Calculations on a neutral Ge antisite on the W site in GeSiTiW (space group Pmm2) (32-atom simulation cell) with r²SCAN+rVV10 yield a mean density of states in a window of roughly ±0.4 eV centred on E_F of 0.430 states/eV per atom.
Calculations on a neutral Cd vacancy (site 4 of 4) in CdZnS2 (space group P3m1) (48-atom cell) with GGA-PBE yield a mean outward displacement of first-shell atoms from the defect site of -0.160 Å and a maximum host-atom displacement of 0.220 Å.
With GGA-PBEsol, we obtain for a (110) surface slab of Ta (elemental tantalum) (film thickness ~14 Å) an E_vac − E_F of 4.9 eV.
With GGA-PBEsol, we obtain for B2 IrY a cell volume per atom of 19 Å³/atom. Measurements on it find a volume of 19.65 Å³/atom (diffraction).
Calculations on a freestanding sheet of MoS₆Se₂W₃ (space group Cm) (1L) with PET-OMat-S+D3(BJ) (machine-learned potential) yield a cleavage energy of 0.5 J/m2.
Calculations on a neutral Ir monovacancy in IrLaSi₃ (space group I4mm) (relative to the pure elements, supercell of 25 atoms) with optB88-vdW (remark: doubtful: it includes the strain energy of another functional's geometry) yield a defect formation energy of 3.5 eV.
Calculations on Cu₂S₂Se₂W (space group Fmm2) with LDA+U yield a calculated band gap of 1.2 eV.
With r²SCAN+D3(BJ), we obtain for a neutral Mo vacancy (next to 3 Se and 3 Te) in WMoSe3Te (space group P3m1) (36-atom cell) (remark: doubtful) a M_tot per cell of 0.125 μB and a maximum atom-resolved spin moment of 0.030 μB.
With RPBE, we obtain for a neutral P antisite on the Se site (4-fold site) in NaPSe₂ (space group C2/m) (32-atom simulation cell) a M_tot per cell of 1 μB and a maximum atom-resolved spin moment of 0.128 μB.
With PET-MAD-S 1.6+D3(BJ) (machine-learned potential), we obtain for the fluorite cadmium difluoride(111) surface (space group Fm-3m) (film 12.7 angstroms in thickness) a surface energy of 0.6 J/m2.
Calculations on the ordered BaGe₀.₅Si₀.₅(010) surface (space group Amm2) (film 10.0 angstroms in thickness) with AM05 yield a mean density of states in a window of roughly ±0.2 eV centred on E_F of 0.706 states/eV per atom.
With GGA-PBE, we obtain for the ordered Mg₀.₅Zn₀.₅O(11-20) surface (space group P3m1) (film 6.6 angstroms in thickness) a surface energy of 1.1 J/m2.
With GGA-PBE, we obtain for a substitutional Ge impurity at the P site in ordered AlAs₀.₅P₀.₅ (space group P-4m2) (1 of 8 replaced) (remark: doubtful: it includes the strain energy of another functional's geometry) a substitution energy E_sub of 2.2 eV.
With GGA-PBE, we obtain for AlGaIn₂N₄ (space group Cm) a cell volume per atom of 13 Å³/atom.
Calculations on NbO₅Ta (space group Pmn2₁) with MACE-MPA-0 (machine-learned potential) (remark: doubtful) yield a mixing energy relative to Ta₂O₅ and Nb₂O₅ in the Pmmn structure of 4.526 meV per atom.
With LDA, we obtain for CsCl-type CuY a mean density of states in a window of roughly ±0.4 eV centred on E_F of 0.722 states/eV per atom.
Calculations on a neutral Mo monovacancy (site 2 of 2) in Mo₂NbSe₈W (space group Pmm2) (relative to the pure elements, supercell of 24 atoms) with r²SCAN+D3(BJ) yield a defect formation energy of 5.7 eV.
With HSE06@PBE, we obtain for the (100) surface of CsRbO2 (space group Imm2) (8.4 Å film) a calculated band gap of 2.4 eV.
With GGA-PBE, we obtain for a neutral Pt interstitial in PPt₅Zn (space group P4/mmm) (28-atom simulation cell) a mean density of states in a window of roughly ±0.4 eV centred on E_F of 0.459 states/eV per atom.
Calculations on the neutral H interstitial in rock-salt tantalum(IV) carbide (space group Fm-3m) (32-atom simulation cell) with GGA-PBEsol yield a mean density of states in a window of roughly ±0.4 eV centred on E_F of 0.292 states/eV per atom.
Calculations on the AgCuIn₂S₄(100) surface (space group I-4) (film 5.6 angstroms in thickness) with r²SCAN yield an E_vac − E_CBM of 4.2 eV.
With PBE+D3(BJ), we obtain for a sheet of TiMo3S6Se2 (space group Cm) (1 layer) a mean nearest-neighbour (NN) spacing of 2.422 Å, a vertical distance between the top and bottom atoms of 3.270 Å, a lattice parameter a of 6.469 Å and a lattice constant b of 11.20 Å.
With GGA-PBEsol, we obtain for a neutral Mo vacancy in BaMo6S8 (space group R-3) (30-atom cell) a mean density of states in a window of roughly ±0.4 eV centred on E_F of 0.462 states/eV per atom.
Calculations on Mo₂Se₃Te₅W₂ (space group Cm) with PET-OMAD-S+D3(BJ) (machine-learned potential) yield a polycrystalline shear modulus in the Voigt-Reuss-Hill approximation of 45.91 GPa and an aggregate Young's modulus Y (VRH) of 112.5 GPa.